formula  space group  system  theory  remark  result  expt.
MgZnO2  P3m1  +0.5% biaxial strain in the (0001) plane  DFT-PBE  -  E_strained − E_unstrained 0.335 meV/atom; average in-plane stress (tensile positive) 0.971 GPa  -
Nb5N6  P63/mcm  -  DFT-PBE  -  V/N 11.1 Å³/atom  volume 11.02 Å³/atom (diffraction)
1T-SnSe2  P-3m1  [1-100], [0001] shear strain component = +5.4%  DFT (LDA)  -  E_strained − E_unstrained 2.389 meV/atom; shear stress component 0.511 GPa  -
Ag2La  P6/mmm  -  AM05  -  density of states N(E) averaged over approximately E_F ± 0.2 eV 0.903 states/eV per atom; Fermi velocity averaged over the Fermi surface 4.113 10⁵ m/s  -
SnSb2S2Te2  -  sheet, +1% biaxial strain in its plane  DFT-PBE  doubtful  electron affinity 4.83 eV  -
PbInSe  R-3m  -  DFT (LDA)  doubtful: it relaxed to a cell whose proportions differ from the given one's by over 8%  V/N 31.2 Å³/atom  -
ordered Sn0.4Ge0.6  Cm  (001) biaxial strain, ε = +1.5%  DFT (LDA)  -  density of states N(E) averaged over approximately E_F ± 0.2 eV 0.071 states/eV per atom  -
MoTiSe4  Pmma  P = 3 GPa  r²SCAN+rVV10  -  density of states N(E) averaged over approximately E_F ± 0.4 eV 0.517 states/eV per atom  -